Crystal & Space group & Functional & Volume [Å³ per atom] & measured \\
\hline
trigonal InSbTe$_3$ & P321 & r²SCAN+rVV10 & 34 & - \\
tetragonal CaBeSi$_2$S$_6$ & I4/mcm & r²SCAN+rVV10 & 21 & - \\
Hf4TaGe3 & I4/mcm & GGA-PBEsol & 18 & - \\
TiB3O6 & P63/m & r²SCAN & 12 & - \\
tetragonal Sc$_5$In$_7$Sn$_8$ intermetallic & I4/m & r²SCAN & 23 & - \\
MnSn(BO3)2 & R-3 & r²SCAN+U & 10 & volume = 10.15 Å³/atom (diffraction) \\
Bi$_2$AlMn$_4$Sb$_2$ & P4$_2$/m, tetragonal & r²SCAN & 23 & - \\
tetragonal Mg$_4$Cd$_4$Zn$_7$GeSe$_{16}$ & I$\bar{4}$ & HSEsol & 25 & - \\
NaIr5Zn2Al2As & P4/nmm & r²SCAN & 15 & - \\
monoclinic LiHCO$_3$ & P2$_1$/c & r²SCAN+rVV10 & 8 & - \\
Hf2TaO5N & P21/c & HSE & 11 & - \\
rhombohedral Ag$_9$Ta$_8$O$_{24}$ (silver tantalum oxide) & R$\bar{3}$ & r²SCAN & 14 & - \\